Computed values

compound; symmetry; case; theory; result; experimental value
SnNi4Y; Cmmm; -; DFT-HSE06; lowest optical phonon at the zone centre (negative if imaginary) 80.80 cm⁻¹; -
Cs2NiF5; P4/mmm; -; PBEsol+U; magnetic moment 0.0 μB/atom; -
alpha-Bi2Te3; -; -; rVV10; "lowest optical phonon at the zone centre (negative if imaginary) 38.04 cm⁻¹; mean lattice thermal conductivity at 300 K 1.446 W/(m K); lattice thermal conductivity across the c axis at 300 K 1.754 W/(m K); mean lattice thermal conductivity at 300 K with a single isotope of each element 1.455 W/(m K)"; thermal conductivity 1.6 W/(m K) (300 K), thermal conductivity 2 W/(m K) (single crystal, 2.3e+19 carriers per cm³, in the basal plane, 300 K, n-type)
Ga2ZnAuLa; I-4m2; -; DFT-PBEsol; "density of states within about 0.2 eV of the Fermi level 0.372 states/eV per atom; shear modulus (Hill average) 39.44 GPa; Young's modulus (Hill average) 103.8 GPa; elastic constant C11 149.8 GPa; elastic constant C12 45.15 GPa; elastic constant C13 78.35 GPa"; -
TiNbCN; P2/m; using the VTiCN cell parameters; DFT-HSE06; density of states within about 0.2 eV of the Fermi level 0.234 states/eV per atom; -
Al4Mo2Sc; I4/mmm; -; SevenNet-0 (machine-learned potential); "shear modulus (Hill average) 32.73 GPa; Young's modulus (Hill average) 90.61 GPa; elastic constant C11 174.8 GPa; elastic constant C12 122.0 GPa; elastic constant C13 96.98 GPa; elastic constant C33 193.1 GPa"; -
Cu3PSe4; P-43m; -; TPSS; density of states within about 0.2 eV of the Fermi level 0.356 states/eV per atom; -
rhombohedral GaLaO3; -; -1% axial strain in the [0001] direction; DD-RSH-CAM; theoretical smallest direct gap 6.618 eV; unstrained GaLaO3 (orthorhombic perovskite, Pnma): band gap 4.4 eV